Computed values

compound & space group & case & measured & method & remark & result \\
\hline
Nb2Mn & P-3m1 & - & - & vdW-DF-C09 & - & electronic density of states near the Fermi level (within about 0.2 eV) 0.761 states/eV per atom \\
monoclinic C10H4N4S4 & P21/c & 2 GPa & C10H4N4S4 (P21/c) at ambient pressure: volume = 13.06 Å³/atom (291 K, diffraction) & r2SCAN+D3(BJ) & - & volume 12 Å3/atom \\
tetragonal AgHfZr & I4mm & - & - & DFT-PBEsol & - & calculated energy band gap 0.0 eV \\
orthorhombic MgO6Zn5 & C222 & ε_biax = +1.6% in the (010) plane, all other strains zero & - & vdW-DF-cx & - & hole conductivity effective mass (directional harmonic mean) 0.620 m_0 \\
monoclinic BiIn4 & C2/m & - & - & DFT-PBEsol & - & enthalpy of formation 0.0 eV per atom \\
Hf3AuN & Pm-3m & - & - & rVV10 & - & bulk modulus K 170 GPa \\
trigonal HfO6SrTe & P312 & - & - & N12 & - & elastic modulus C33 96.95 GPa; elastic modulus C44 37.77 GPa; νH 0.293; longitudinal sound speed in the polycrystalline material 5.009 km s⁻¹; transverse sound velocity vt of the polycrystalline aggregate 2.709 km s⁻¹; Debye temperature ΘD from the average sound velocity 368.8 K \\
tetragonal CMgZn & P42/mmc & - & - & DFT-r2SCAN & - & volume 12 Å3/atom \\
Ni2O4Si spinel & - & 5 GPa & Ni2O4Si (Pnma) at ambient pressure: ordered moment = 2.08 μB (for Ni, 2 K, neutron powder diffraction) & HLE17 & - & maximum site-projected spin moment 1.594 μB \\
orthorhombic Hg3In2Mg3TlY3 & Imm2 & - & - & DFT-r2SCAN & - & largest Mg–ligand distance in the first coordination shell 3.171 Å \\
monoclinic C4H3FeO4P & Cc & - & - & rVV10 & doubtful & hole conductivity effective mass (directional harmonic mean) 8.050 m_0 \\
tetragonal Cs4CuKO2Se & P4/mmm & - & - & GW (G₀W₀@r2SCAN) & - & calculated energy band gap 1.9 eV \\
rhombohedral Sc2SeTe2 & R3m & (0001) biaxial strain, ε = -2.4% & - & r2SCAN+rVV10 & - & hole conductivity effective mass (directional harmonic mean) 0.280 m_0; elastic strain energy 11.01 meV/atom; avg. in-plane stress (+ = tension) -2.652 GPa \\
Sn3SeTe2 & P-3m1 & - & - & rev-vdW-DF2 & doubtful: differences from other cells or methods may come from unequal k-meshes, smearings or other settings & G_VRH 28.34 GPa; VRH Young's modulus 70.37 GPa \\
tetragonal NbTa & P4/nmm & - & - & MS1 & - & volume 18 Å3/atom \\
InCoS2 & R-3m & - & - & MACE-MPA-0 (machine-learned potential) & - & lowest zone-centre optic mode frequency (negative when imaginary) 22.82 cm-1 \\